With PBEsol, we obtain for Cd2HgZnS4 [Pm] an effective mass of electrons of 0.10 m_0.
With HSE06, we obtain for Cu2NiSn [R3m] (at 2.5 GPa) a DOS within ~0.2 eV of EF of 0.315 states/eV per atom.
Calculations on BiPOS₂ [P4/nmm] (external pressure of 1 GPa) with r2SCAN+D3(BJ) yield a relative change in volume ΔV/V0 of -1.495 %.
With HSE03, we obtain for 1T-TaSe2 [P-3m1] a computed bandgap of 0.00 eV. Experimentally, TaSe2 (P63/mmc) has a band gap of 0 eV (a metal, no gap).